Calculated properties

BEEF-vdW run on MgRuRhSi (F-43m), (110) surface plane, 12.6 Å thin film (remark: doubtful) finished: density of electronic states g(E) within roughly 0.2 eV on either side of the Fermi level = 0.535 states/eV per atom
PBEsol0 run on Sn2Pb3STe4 (Imm2) finished: median optical excitation energy = 2.841 eV
rev-vdW-DF2+U run on BaSr5TiO8 (P1), near pair (remark: doubtful: it includes the strain energy of another functional's geometry) finished: E(pair) − E(isolated defects) = -0.097 eV
HSE06 run on Ge5Si (P31m), Ga(Si), sublattice concentration 1/6 finished: computed largest spacing between adjacent energy levels near the Fermi level = 0.453 eV, computed occupied-unoccupied gap = 0.000 eV
PBEsol run on CdZn3Se2Te2 (R3m) finished: elastic tensor component C13 = 33.29 GPa, elastic tensor component C33 = 97.07 GPa, elastic tensor component C44 = 18.92 GPa, ν_VRH = 0.318, aggregate compressional wave velocity VP = 3.828 km/s, polycrystalline shear wave velocity = 1.979 km/s
r2SCAN+D3(BJ)-ATM run on Sr3SSe2 (P-3m1) finished: computed lowest direct bandgap = 3.201 eV
r2SCAN run on Ag4Al3 (R-3m), (11-20) surface, 7.2 Å film finished: density of electronic states g(E) within roughly 0.2 eV on either side of the Fermi level = 0.310 states/eV per atom
r2SCAN run on D019 Ti3Sn (P63/mmc), Pt substituting for Sn, 1 in 6 finished: substitution energy E_sub = -0.43 eV
LDA run on Cu3Sn (P63/mmc), (11-20) surface plane, 5.5 Å thin film finished: computed Eg = 0.00 eV [measured: bulk Cu3Sn (Cmcm): band gap 0 eV (metallic, no gap)]
HSE06 run on AuInTe2 (I-42m), (001) surface, 20.7 Å film (remark: doubtful: the cell may not be fully relaxed) finished: VBM depth below vacuum = 6.01 eV
r2SCAN+rVV10 run on CaAlSiH (P3m1), (11-20) surface plane, 8.2 Å thin film finished: EA = 3.61 eV
PET-OMat-S (machine-learned potential) run on quaternary Heusler CrFeCoGa, Ni(Cr), sublattice concentration 1/8 finished: substitution energy E_sub = 0.03 eV